DFT results

1. MgZnH3F in Amm2: PBEsol cell volume per atom 9.8 Å³ per atom
2. hexagonal ScN (scandium nitride) in P6₃/mmc, No. 194, initial symmetry P3̄m1: MACE-MPA-0 (machine-learned potential) cell volume per atom 11.4 Å³ per atom [measured: ScN (Fm-3m): volume 10.94 Å³/atom (diffraction)]
3. AuCu3-type MgPd₃: PBE cell volume per atom 15.6 Å³ per atom
4. orthorhombic AlTaO₄ (aluminum tantalum oxide) in Cmmm, No. 65, under biaxial strain of +2% in the (100) plane: LDA cell volume per atom 10.5 Å³ per atom [measured: unstrained AlTaO4 (C2/m): volume 11.73 Å³/atom (diffraction)]
5. orthorhombic Ca₂Cu₃O₅ (calcium copper oxide) in Immm, No. 71: PBE cell volume per atom 11.7 Å³ per atom
6. orthorhombic ordered Cd₀.₇₅Hg₀.₂₅S₀.₅Se₀.₅ in Pmm2, No. 25, under biaxial strain of -1.5% in the (100) plane: PBE+D3(BJ) cell volume per atom 26.7 Å³ per atom
7. GeSi2N4 in Imma: r2SCAN cell volume per atom 8.8 Å³ per atom
8. trigonal ordered Sn₀.₂₅Si₀.₇₅ in P3m1, No. 156, P = 6 GPa: r2SCAN cell volume per atom 21.8 Å³ per atom
9. trigonal ScGe₂SbS₅ in P3m1, No. 156: LDA cell volume per atom 20.0 Å³ per atom
10. CuAu-ordered AlGaAs2 in P-4m2: LDA cell volume per atom 22.2 Å³ per atom
11. monoclinic Pb₅SnS₄Se₂ in C2/m, No. 12: SevenNet-l3i5 (machine-learned potential) cell volume per atom 27.7 Å³ per atom
12. NiO in Fm-3m: LDA (remark: not the ground state; doubtful) cell volume per atom 8.3 Å³ per atom [measured: volume 9.08 Å³/atom (diffraction)]
13. tetragonal ordered BaZr₀.₅Ti₀.₅O₃ in P4/mmm, No. 123: r2SCAN+SOC cell volume per atom 13.8 Å³ per atom
14. Bi-IV in Cmce, +1% biaxial strain in the (100) plane: PET-OMAD-S (machine-learned potential) cell volume per atom 31.0 Å³ per atom [measured: unstrained Bi (R-3m): volume 35.38 Å³/atom (diffraction)]
15. orthorhombic Ca₂PbO₄ (calcium lead oxide) in Pbam, No. 55: r2SCAN cell volume per atom 13.9 Å³ per atom [measured: volume 13.73 Å³/atom (diffraction)]
16. tetragonal Al-Mn-Ni compound Al₂MnNi in P4/mmm, No. 123: PET-OMat-S (machine-learned potential) cell volume per atom 12.6 Å³ per atom
17. orthorhombic InAl₂P₃ (indium aluminum phosphide) in Pmm2, No. 25, uniaxially strained by +3% along [010]: GFN1-xTB (tight binding) cell volume per atom 23.3 Å³ per atom
18. monoclinic AlBNP in Cm, No. 8: PBEsol cell volume per atom 11.8 Å³ per atom
19. zinc-blende InP in F4̄3m, No. 216: LDA cell volume per atom 25.1 Å³ per atom [measured: volume 25.41 Å³/atom (diffraction)]
20. hexagonal CdTe: MACE-MPA-0+D3(BJ) (machine-learned potential) cell volume per atom 35.1 Å³ per atom [measured: CdTe (F-43m): volume 34.01 Å³/atom (diffraction)]
21. rhombohedral Ta₅AlSiC₃ in R3m, No. 160: PBEsol cell volume per atom 13.2 Å³ per atom
22. monoclinic ordered Sn₀.₅Si₀.₅O₂ in P2, No. 3: rigid-ion Morse (force field) cell volume per atom 14.8 Å³ per atom
23. tetragonal ThCo₂Ge₂ (thorium cobalt germanide) in P4/nmm, No. 129, AFM, alternating (100) planes: r2SCAN cell volume per atom 16.5 Å³ per atom
24. orthorhombic Pb₂LaNbO₆ (lead lanthanum niobium oxide) in Pmm2, No. 25: MACE-MPA-0 (machine-learned potential) cell volume per atom 18.2 Å³ per atom